DFT results

| Compound | Space group | experiment | Theory | Remark | Result |
|---|---|---|---|---|---|
| CaAlSiH | P3m1 | - | r²SCAN+rVV10 | - | density 2.31 g/cm³; cohesive energy 3.76 eV/atom |
| As2O3 | P21 | As2O3 (monoclinic, P21/c): band gap 4.0 eV | HSE06 | - | calculated least direct gap 4.80 eV |
| Gd6PdGa3 | C2/m, no. 12 | - | r²SCAN | - | magnetic moment 4.88 μB per atom |
| Cs2MnF6 | Fm-3m, no. 225 | density 4.068 g/cm³ (K2PtCl6 type, X-ray density) | r²SCAN+U+rVV10 | - | density 4.21 g/cm³ |
| Sr2VMoO6 | I4/m, no. 87 | - | a study of an altermagnet's splitting in HSE06 (with r²SCAN+U's k-mesh correction) | from a coarse k-mesh | mean altermagnetic splitting in HSE06 0.113 eV |
| K2Nb3Cl9 | C2/m | - | HSEsol | - | magnetic moment 0.00 μB per atom |
| MnGe2F6 | P42/m, no. 84 | - | r²SCAN+U | - | formation energy -2.44 eV per atom |
| ordered GaSb0.5As0.5 | I-42d, no. 122 | - | r²SCAN | - | formation energy -0.33 eV per atom |
| dolomite CaMg(CO3)2 | R-3, no. 148 | volume 10.67 Å³/atom (diffraction) | PBE0 | - | volume 10.7 Å³ per atom |
| alpha-Mg3Bi2 | P-3m1 | - | HSE06 | - | calculated least direct gap 0.37 eV |
| BaBiO2Cl | Cmcm, no. 63 | - | r²SCANh | - | formation energy -2.23 eV per atom |
| VMnB | P-62m, no. 189 | - | r²SCAN | - | volume 9.4 Å³ per atom |
| Sr2CuH6 | I4/mmm, no. 139 | - | r²SCAN | - | formation energy -0.42 eV per atom |
| Li2CuBN2 | C2/m, no. 12 | - | r²SCAN+rVV10 | - | volume 9.5 Å³ per atom |
| Ba2ReTcO6 | Fm-3m | - | r²SCAN | - | largest atomic moment 1.42 μB; magnetisation 0.00 T |
| ordered Cs0.4Na0.2Li0.4I | C2/m, no. 12 | - | r²SCAN+rVV10 | - | volume 39.0 Å³ per atom |